According to hybrid DFT (HSE06), monoclinic HfPbGe2O8 in P2/m, #10 has a calculated E_gap of 2.14 eV.
According to DFT (r2SCAN), monoclinic Li2Ga2STe3 in C2, #5 has a volume of 27.2 A^3/atom.
According to DFT-PBEsol, tetragonal TiZnBi in I4/mmm, #139 has a D(E) averaged from about 0.2 eV below to about 0.2 eV above E_F of 0.650 states/eV per atom, a G_H of 43.34 GPa, a Young's modulus (Voigt–Reuss–Hill average) of 109.1 GPa, an elastic modulus C11 of 118.5 GPa, an elastic modulus C12 of 56.42 GPa and an elastic modulus C13 of 49.31 GPa.
As measured, KHF2 (I4/mcm) has a highest zone-centre phonon of 1450 cm⁻¹ (infrared absorption between 90 and 293 K). According to DFT (r2SCAN), rhombohedral potassium hydrogen difluoride in R-3m, #166 (remark: doubtful: two programs disagree under PBEsol; without LO-TO splitting) has a highest-frequency Γ mode without LO–TO splitting of 1352 1/cm.